DFT results

* Li2Ba4OF8 (P4/mmm), (102) surface: DFT (r2SCAN) (remark: the crystal distorts in a learned potential) depth of the valence band maximum below the vacuum level in semilocal DFT 3.46 eV, χ (semilocal DFT) 0.21 eV
* HgAl₂SiO₆ (C2, monoclinic): DFT (r2SCAN) formation energy per atom -2.6 eV per atom
* SrGa₁₂O₁₉ (strontium hexagallate) (P6₃/mmc, hexagonal): DFT (r2SCAN) density 6.15 g cm⁻³, energy relative to competing phases -3 meV/atom, E_coh per atom 4.98 eV per atom
* CdTe (P42/mnm): r²SCAN+rVV10 average volume per atom 36 Å^3/atom; vs experiment: CdTe (F-43m): volume = 34.01 Å³/atom (diffraction)